DFT results

- NbMo2Cu [Ama2]: DFT-PBEsol bulk modulus 227 GPa
- Zr3PdPtNiAl3 [P-6]: DFT-PBEsol bulk modulus 155 GPa
- MgHgZn2Te4 [R3m, no. 160]: PET-OMat-S (machine-learned potential) bulk modulus 37 GPa
- SrLaZn2Si2 [P-3m1, no. 164]: MACE-MPA-0 (machine-learned potential) bulk modulus 56 GPa
- MoZr2TiN4 [Cmmm, no. 65]: MACE-MPA-0 (machine-learned potential) bulk modulus 267 GPa
- marcasite FeS2 [Pnnm, no. 58]: PET-OMAD-S (machine-learned potential) bulk modulus 163 GPa [experiment: bulk modulus = 146.5 GPa (powder, high-pressure X-ray diffraction)]
- Cs2GeCl4Br2 [I4/mmm]: DFT (LDA) bulk modulus 19 GPa
- LiNbIrGa [F-43m]: PET-MAD-S 1.6+D3(BJ) (machine-learned potential) bulk modulus 182 GPa